DFT results

PET-OMat-S (machine-learned potential) predicts that As5In7PSb (No. 160) has a formation energy of -0.20 eV/atom.
DFT-PBEsol gives NbPdWZr (No. 71) (uniaxial [010] strain of +2%) a volume of 17.1 Å³/atom.
DFT (r2SCAN) predicts that Bi2CaO6Sr (No. 146) has a mean electron effective mass of 1.83 m_e.
HSE06+D3(BJ) gives Pt3S4SeTe (No. 146) a calculated band gap of 0.54 eV.
MS-PBEl gives BaCuMg2 (No. 160) a density of states within about 0.2 eV of the Fermi level of 0.674 states/eV per atom and a mean Fermi velocity of 4.893 10⁵ m/s.
hybrid DFT (HSE06) predicts that Cd3HgSTe3 (No. 160) has a calculated smallest direct gap of 0.614 eV.
hybrid DFT (HSE06) gives Rb2BeO2 (Ibam) (remark: without LO-TO splitting) a highest zone-center phonon frequency of 795 cm-1.
PBEsol on HSE06 bands + spin-orbit coupling gives As3Be4Rb (No. 123) an electron mobility at 300 K (mean over directions) of 117.0 cm²/(V s), an electron mobility at 300 K (in the basal plane) of 143.9 cm²/(V s), an electron mobility at 300 K (along c) of 63.15 cm²/(V s), a hole mobility at 300 K (mean over directions) of 86.14 cm²/(V s), a hole mobility at 300 K (in the basal plane) of 124.2 cm²/(V s) and a hole mobility at 300 K (along c) of 10.09 cm²/(V s).
hybrid DFT (HSE06) predicts that ZnTlAlS3Te (P1) has a calculated band gap of 1.77 eV.
DFT (r2SCAN) gives Sc3AlC (P63/mmc) (on the lattice of Sc3AlO) (remark: doubtful) a resistivity from phonons at 300 K (in the basal plane) of 57.48 μΩ cm, a resistivity from phonons at 300 K (along c) of 49.48 μΩ cm, an electron-phonon coupling constant λ of 0.143 and an electrons' mean free path at 300 K of 9.432 nm.
DFT-PBEsol gives C2CaMgN4 (No. 10) a mean lattice thermal conductivity at 300 K of 9.933 W/(m K) and a mean lattice thermal conductivity at 300 K with a single isotope of each element of 10.03 W/(m K).
hybrid DFT (HSE06) predicts that SrCaSn2S4 (P2/m) has a calculated band gap of 1.79 eV.
r2SCAN+D3(BJ)-ATM gives Cs5AuBr4 (I4/mmm) a hole mass (harmonic mean over directions) of 0.956 m_e.
AM05 gives MoPtTi2 (No. 123) a volume of 15.2 Å³/atom.
vdW-DF3-opt1 predicts that Al2Si (No. 129) has a density of states within about 0.2 eV of the Fermi level of 0.406 states/eV per atom.
DFT (r2SCAN) gives C3FLaLiO9Y (No. 156) a calculated band gap of 4.44 eV.
optPBE-vdW predicts that CSiSn2 (No. 156) has a volume of 20.2 Å³/atom.
DFT-PBEsol gives NbPO5 (P4/nmm) (remark: without LO-TO splitting) a highest zone-center phonon frequency of 1153 cm-1.
PET-OMat-S (machine-learned potential) gives C4GeSi4Sn (No. 8) (remark: without LO-TO splitting) a highest zone-center phonon frequency of 814 cm-1.
DFT-PBEsol predicts that MnW3B8 (Fmmm) (remark: not the ground state) has a formation energy of -0.18 eV/atom.
SevenNet-l3i5 (machine-learned potential) gives BaTiRhP2 (F222) a volume of 21.2 Å³/atom.
BEEF-vdW gives Ge4OS7 (No. 8) a mean electron effective mass of 0.49 m_e.
DFT (r2SCAN) gives Al3As3InP (No. 25) (pressure: 2 GPa) (remark: without LO-TO splitting) a highest zone-center phonon frequency of 431 cm-1.
DFT (LDA) predicts that ilmenite-type zinc metastannate (No. 148) has a volume of 11.2 Å³/atom.
DFT-PBEsol predicts that AlNTi2 (No. 194) (+1.12% [0001]/[11-20] shear strain) has a phonon-limited resistivity at 300 K of 18.2 μΩ cm. Experiment gives unstrained AlNTi2 (P63/mmc) a resistivity of 39 μΩ cm (295 K).
hybrid DFT (HSE06) predicts that GaIn4PSb4 (No. 160) has a density of states within about 0.2 eV of the Fermi level of 0.045 states/eV per atom.
DFT (LDA) predicts that CaClPSr (No. 156) has a lowest optical phonon at the zone centre (negative if imaginary) of 110.4 cm⁻¹.
DFT (r2SCAN) predicts that CuMg2Pt (No. 123) (remark: doubtful) has a density of states within about 0.2 eV of the Fermi level of 0.294 states/eV per atom and a mean Fermi velocity of 9.288 10⁵ m/s.
BLYP predicts that AlGa3P2Sb2 (No. 35) (uniaxial [001] strain of +4.5%) has a volume of 27.7 Å³/atom.
DFT (r2SCAN) predicts that GaIn2LuN4 (No. 156) has a formation energy of -0.59 eV/atom.
DFT-PBEsol gives BaCu2Ni (No. 166) a bulk modulus of 65 GPa.
r2SCAN+D3(BJ)-ATM+SOC predicts that Mo2PtTi (No. 131) has a density of states within about 0.2 eV of the Fermi level of 1.149 states/eV per atom.